Simulation summary

Compound, Symmetry, System, experimental value, Method, Remark, Result
vysotskite (PdS), "P4_2/m, No. 84", temperature: 300 K, -, r2SCAN meta-GGA, -, lattice thermal conductivity κL 22 W/mK; isotope-pure lattice thermal conductivity (LTC) 24 W/mK; polycrystalline lattice thermal conductivity (100 nm grain size) 9.1 W/mK; thermal diffusivity α (lattice only) 10 mm²/s; ρc_v 2.11 MJ/(m³ K); heat-capacity-weighted anharmonic phonon linewidth as a percentage of frequency 0.34
Ba3Bi2, P-3m1, at 600 K, -, r2SCAN+rVV10, -, lattice thermal conductivity κL 0.46 W/mK; isotope-pure lattice thermal conductivity (LTC) 0.46 W/mK; polycrystalline lattice thermal conductivity (100 nm grain size) 0.39 W/mK; thermal diffusivity α (lattice only) 0.51 mm²/s; ρc_v 0.90 MJ/(m³ K); heat-capacity-weighted anharmonic phonon linewidth as a percentage of frequency 7.1
NaBaP, "P-62m, No. 189", temperature: 600 K, -, r2SCAN+rVV10, -, lattice thermal conductivity κL 1.1 W/mK; isotope-pure lattice thermal conductivity (LTC) 1.1 W/mK; polycrystalline lattice thermal conductivity (100 nm grain size) 0.95 W/mK; thermal diffusivity α (lattice only) 0.79 mm²/s; ρc_v 1.46 MJ/(m³ K); heat-capacity-weighted anharmonic phonon linewidth as a percentage of frequency 5.2
beta-Zr2N2S, -, temperature: 300 K, -, r2SCAN meta-GGA, -, "κL,a 22 W/mK; κ_lat (b axis) 22 W/mK; lattice thermal conductivity κl in the c direction 12 W/mK"
SrZnSb, C2/m, at 600 K, -, r2SCAN+rVV10, -, lattice thermal conductivity κL 1.2 W/mK; isotope-pure lattice thermal conductivity (LTC) 1.2 W/mK; polycrystalline lattice thermal conductivity (100 nm grain size) 0.95 W/mK; thermal diffusivity α (lattice only) 0.83 mm²/s; ρc_v 1.41 MJ/(m³ K); heat-capacity-weighted anharmonic phonon linewidth as a percentage of frequency 5.0
CaMgSe2, "R-3m, No. 166", temperature: 300 K, -, r2SCAN meta-GGA, -, "κL,a 5.3 W/mK; κ_lat (b axis) 5.3 W/mK; lattice thermal conductivity κl in the c direction 6.4 W/mK"
Gd2Si2O7, "C2/m, No. 12", temperature: 600 K, -, r2SCAN meta-GGA, -, "κL,a 4.1 W/mK; κ_lat (b axis) 2.1 W/mK; lattice thermal conductivity κl in the c direction 2.9 W/mK"
Ba2Mg2As2O, "C2/m, No. 12", temperature: 300 K, -, r2SCAN meta-GGA, -, "κL,a 2.4 W/mK; κ_lat (b axis) 1.9 W/mK; lattice thermal conductivity κl in the c direction 2.0 W/mK"
Ca2RuO4, "Pbca, No. 61", temperature: 300 K, "thermal conductivity 1.8 W/(m K) (single crystal, along c, 295 K, time-domain thermoreflectance)", r2SCAN meta-GGA, -, lattice thermal conductivity κL 6.7 W/mK; isotope-pure lattice thermal conductivity (LTC) 6.8 W/mK; polycrystalline lattice thermal conductivity (100 nm grain size) 4.7 W/mK; thermal diffusivity α (lattice only) 2.6 mm²/s; ρc_v 2.59 MJ/(m³ K); heat-capacity-weighted anharmonic phonon linewidth as a percentage of frequency 1.9
InAl2N3, "Cc, No. 9", temperature: 600 K, -, r2SCAN meta-GGA, -, "κL,a 24 W/mK; κ_lat (b axis) 21 W/mK; lattice thermal conductivity κl in the c direction 26 W/mK"
Na4BeAlSi4O12Cl, "I-4, No. 82", temperature: 300 K, -, r2SCAN meta-GGA, -, "κL,a 3.4 W/mK; κ_lat (b axis) 3.4 W/mK; lattice thermal conductivity κl in the c direction 3.0 W/mK"
Co4MnSe8, "F-43m, No. 216", temperature: 300 K, -, r2SCAN meta-GGA, "metallic, and in good metals electrons carry most of the heat; the lattice part leaves out scattering by electrons, so may be too high", lattice thermal conductivity κL 8.4 W/mK; isotope-pure lattice thermal conductivity (LTC) 8.6 W/mK; polycrystalline lattice thermal conductivity (100 nm grain size) 4.2 W/mK; thermal diffusivity α (lattice only) 4.2 mm²/s; ρc_v 1.99 MJ/(m³ K); heat-capacity-weighted anharmonic phonon linewidth as a percentage of frequency 0.68
SrCuScSe2S, Cmcm, at 300 K, -, r2SCAN meta-GGA, -, lattice thermal conductivity κL 3.0 W/mK; isotope-pure lattice thermal conductivity (LTC) 3.0 W/mK; polycrystalline lattice thermal conductivity (100 nm grain size) 2.3 W/mK; thermal diffusivity α (lattice only) 1.7 mm²/s; ρc_v 1.81 MJ/(m³ K); heat-capacity-weighted anharmonic phonon linewidth as a percentage of frequency 2.4
Sr2MnTiO6, "P4/mmm, No. 123", temperature: 600 K, -, r2SCAN+U, -, lattice thermal conductivity κL 4.1 W/mK; isotope-pure lattice thermal conductivity (LTC) 4.1 W/mK; polycrystalline lattice thermal conductivity (100 nm grain size) 3.8 W/mK; thermal diffusivity α (lattice only) 1.2 mm²/s; ρc_v 3.39 MJ/(m³ K); heat-capacity-weighted anharmonic phonon linewidth as a percentage of frequency 7.4
SrLa2ZrO6, "R3, No. 146", temperature: 600 K, -, r2SCAN meta-GGA, -, "κL,a 2.7 W/mK; κ_lat (b axis) 2.7 W/mK; lattice thermal conductivity κl in the c direction 2.0 W/mK"
ZnSiAs2, R3m, at 300 K, ZnSiAs2 (I-42d): thermal conductivity 14 W/(m K) (300 K), r2SCAN meta-GGA, "metallic, and in good metals electrons carry most of the heat; the lattice part leaves out scattering by electrons, so may be too high", lattice thermal conductivity κL 17 W/mK; isotope-pure lattice thermal conductivity (LTC) 18 W/mK; polycrystalline lattice thermal conductivity (100 nm grain size) 7.9 W/mK; thermal diffusivity α (lattice only) 10 mm²/s; ρc_v 1.73 MJ/(m³ K); heat-capacity-weighted anharmonic phonon linewidth as a percentage of frequency 1.1
K3Tb(PO4)2, "P2_1/m, No. 11", temperature: 600 K, -, r2SCAN meta-GGA, -, lattice thermal conductivity κL 0.89 W/mK; isotope-pure lattice thermal conductivity (LTC) 0.89 W/mK; polycrystalline lattice thermal conductivity (100 nm grain size) 0.85 W/mK; thermal diffusivity α (lattice only) 0.33 mm²/s; ρc_v 2.66 MJ/(m³ K); heat-capacity-weighted anharmonic phonon linewidth as a percentage of frequency 7.8
SrAl2Se4, "Cccm, No. 66", temperature: 300 K, -, r2SCAN+rVV10, -, lattice thermal conductivity κL 2.7 W/mK; isotope-pure lattice thermal conductivity (LTC) 2.7 W/mK; polycrystalline lattice thermal conductivity (100 nm grain size) 1.9 W/mK; thermal diffusivity α (lattice only) 1.9 mm²/s; ρc_v 1.43 MJ/(m³ K); heat-capacity-weighted anharmonic phonon linewidth as a percentage of frequency 1.3
CrOF3, "P4_1, No. 76", temperature: 300 K, -, r2SCAN+U, -, lattice thermal conductivity κL 1.4 W/mK; isotope-pure lattice thermal conductivity (LTC) 1.4 W/mK; polycrystalline lattice thermal conductivity (100 nm grain size) 1.3 W/mK; thermal diffusivity α (lattice only) 0.52 mm²/s; ρc_v 2.70 MJ/(m³ K); heat-capacity-weighted anharmonic phonon linewidth as a percentage of frequency 3.7
Ca3Mg2Fe(CO3)6, "P-1, No. 2", temperature: 600 K, -, r2SCAN+U, -, lattice thermal conductivity κL 2.5 W/mK; isotope-pure lattice thermal conductivity (LTC) 2.5 W/mK; polycrystalline lattice thermal conductivity (100 nm grain size) 2.3 W/mK; thermal diffusivity α (lattice only) 0.79 mm²/s; ρc_v 3.18 MJ/(m³ K); heat-capacity-weighted anharmonic phonon linewidth as a percentage of frequency 4.9
AlPSeS3, "P1, No. 1", temperature: 300 K, -, r2SCAN meta-GGA, -, lattice thermal conductivity κL 6.4 W/mK; isotope-pure lattice thermal conductivity (LTC) 6.5 W/mK; polycrystalline lattice thermal conductivity (100 nm grain size) 3.9 W/mK; thermal diffusivity α (lattice only) 4.4 mm²/s; ρc_v 1.47 MJ/(m³ K); heat-capacity-weighted anharmonic phonon linewidth as a percentage of frequency 0.85
GaAlO2, "R-3m, No. 166", temperature: 600 K, -, r2SCAN meta-GGA, "These force constants put the top of the spectrum at 736 cm⁻¹, where frozen waves give 822, so the fit is doubtful", lattice thermal conductivity κL 16 W/mK; isotope-pure lattice thermal conductivity (LTC) 16 W/mK; polycrystalline lattice thermal conductivity (100 nm grain size) 12 W/mK; thermal diffusivity α (lattice only) 4.5 mm²/s; ρc_v 3.66 MJ/(m³ K); heat-capacity-weighted anharmonic phonon linewidth as a percentage of frequency 2.7
SbO2F, "Cc, No. 9", temperature: 300 K, -, r2SCAN meta-GGA, -, "κL,a 14 W/mK; κ_lat (b axis) 9.7 W/mK; lattice thermal conductivity κl in the c direction 12 W/mK"
Mg6SeS5, "C2/m, No. 12", temperature: 300 K, -, r2SCAN meta-GGA, -, lattice thermal conductivity κL 6.3 W/mK; isotope-pure lattice thermal conductivity (LTC) 6.4 W/mK; polycrystalline lattice thermal conductivity (100 nm grain size) 3.9 W/mK; thermal diffusivity α (lattice only) 3.0 mm²/s; ρc_v 2.08 MJ/(m³ K); heat-capacity-weighted anharmonic phonon linewidth as a percentage of frequency 1.7
LuV2O6, "P-1, No. 2", temperature: 600 K, -, r2SCAN+U, -, lattice thermal conductivity κL 2.6 W/mK; isotope-pure lattice thermal conductivity (LTC) 2.6 W/mK; polycrystalline lattice thermal conductivity (100 nm grain size) 2.2 W/mK; thermal diffusivity α (lattice only) 0.80 mm²/s; ρc_v 3.24 MJ/(m³ K); heat-capacity-weighted anharmonic phonon linewidth as a percentage of frequency 4.9
PbSnTe2, "R3m, No. 160", temperature: 300 K, "Pb0.5Sn0.5Te (alloy, Fm-3m): thermal conductivity 0.77 W/(m K) (295 K, less the electrons' part)", r2SCAN+rVV10, -, lattice thermal conductivity κL 0.94 W/mK; isotope-pure lattice thermal conductivity (LTC) 0.94 W/mK; polycrystalline lattice thermal conductivity (100 nm grain size) 0.76 W/mK; thermal diffusivity α (lattice only) 0.78 mm²/s; ρc_v 1.20 MJ/(m³ K); heat-capacity-weighted anharmonic phonon linewidth as a percentage of frequency 2.7
Ba2Cu2O5, Pna21, at 600 K, -, r2SCAN meta-GGA, -, "κL,a 1.4 W/mK; κ_lat (b axis) 1.4 W/mK; lattice thermal conductivity κl in the c direction 1.4 W/mK"
AgGaTe2, R3m, at 300 K, "AgGaTe2 (chalcopyrite, I-42d): thermal conductivity 1 W/(m K) (300 K)", r2SCAN+rVV10, "metallic, and in good metals electrons carry most of the heat; the lattice part leaves out scattering by electrons, so may be too high", "κL,a 1.7 W/mK; κ_lat (b axis) 1.7 W/mK; lattice thermal conductivity κl in the c direction 1.2 W/mK"
2H-YCuO2, P63/mmc, at 600 K, -, r2SCAN meta-GGA, -, "κL,a 8.4 W/mK; κ_lat (b axis) 8.4 W/mK; lattice thermal conductivity κl in the c direction 11 W/mK"
Y3NS3, "Pnma, No. 62", temperature: 300 K, -, r2SCAN meta-GGA, -, "κL,a 2.5 W/mK; κ_lat (b axis) 5.5 W/mK; lattice thermal conductivity κl in the c direction 1.9 W/mK"
K2PaSe3, "C2/m, No. 12", temperature: 600 K, -, r2SCAN+rVV10, -, lattice thermal conductivity κL 0.96 W/mK; isotope-pure lattice thermal conductivity (LTC) 0.96 W/mK; polycrystalline lattice thermal conductivity (100 nm grain size) 0.82 W/mK; thermal diffusivity α (lattice only) 0.73 mm²/s; ρc_v 1.32 MJ/(m³ K); heat-capacity-weighted anharmonic phonon linewidth as a percentage of frequency 4.5
GdY3V4O16, "C222, No. 21", temperature: 600 K, -, r2SCAN meta-GGA, -, lattice thermal conductivity κL 3.6 W/mK; isotope-pure lattice thermal conductivity (LTC) 3.6 W/mK; polycrystalline lattice thermal conductivity (100 nm grain size) 3.0 W/mK; thermal diffusivity α (lattice only) 1.3 mm²/s; ρc_v 2.80 MJ/(m³ K); heat-capacity-weighted anharmonic phonon linewidth as a percentage of frequency 4.5